DFT results

r2SCAN meta-GGA gives Ca3Cu2O4Cl2 (I4/mmm) (-2.4% uniaxial strain along [001]) a mean transverse strain of 0.263 %.

PET-OMat-S (machine-learned potential) predicts that zinc-blende aluminum phosphide (F-43m) (-2% isotropic strain within the (110) plane) (remark: without LO-TO splitting) has a highest zone-center phonon of 445 cm-1. In experiments on unstrained AlP (F-43m), the zone-centre TO phonon is 13.2 THz.

MACE-MPA-0+D3(BJ) (machine-learned potential) predicts that ordered W0.5Mo0.5S1.5Te0.5 (P3m1) (-3% isotropic strain within the (0001) plane) has an energy relative to the unstrained cell of 30.89 meV/atom and a mean in-plane stress, positive in tension of -9.164 GPa.

r2SCAN meta-GGA gives ordered Mg0.5Hg0.25Zn0.25O (P4mm) (remark: without LO-TO splitting) a highest zone-center phonon of 582 cm-1.

PBE+U gives Ba4RuCrO8 (P4/mmm) a magnetic moment of 0.0 μB/atom.

PBE+D3(BJ) predicts that Hf2ZrSe4Te2 (C2/m) (+3.6% isotropic strain within the (100) plane) has an energy relative to the unstrained cell of 14.00 meV/atom and a mean in-plane stress, positive in tension of 2.268 GPa.

DFT-LDA gives CdSe (P63mc) a volume of 27 Å³/atom.

DFT-LDA predicts that Ti4Co7Ge6 (Im-3m) (remark: doubtful) has a density of states within about 0.4 eV of the Fermi level of 0.595 states/eV per atom.

GGA-PBE predicts that Cs5NaSe3 (P-62m) (remark: doubtful) has a hole mass (harmonic mean over directions) of 0.921 m_e.

PBE+D3(BJ) gives zirconium tetrachloride (P2/c) (-1.2% isotropic strain within the (001) plane) a volume of 27 Å³/atom. When unstrained ZrCl4 (P2/c) is measured, the volume is 27.82 Å³/atom (diffraction).

GGA-PBEsol predicts that an atomically thin sheet of AgBiCl4 (uniaxial strain of +4% parallel to the shortest primitive vector) has an electron affinity of 4.9 eV.

rev-vdW-DF2 predicts that ScB7N8 (Amm2) has a calculated band gap of 1.5 eV.

GGA-PBE gives Ru3VO6 (R3) (remark: doubtful) a density of states within about 0.2 eV of the Fermi level of 0.700 states/eV per atom.

PET-OMat-S (machine-learned potential) predicts that Sr2FeOsO6 (Fm-3m) has a bulk modulus of 146 GPa.

PBE+D3(BJ) predicts that antimony sulfoiodide (Pnma) (Pnma symmetry before optimization) has a calculated band gap of 1.6 eV. Measurements on it find a band gap of 1.88 eV.

GGA-PBE predicts that LiCuCl2 (P3m1) has a volume of 20 Å³/atom.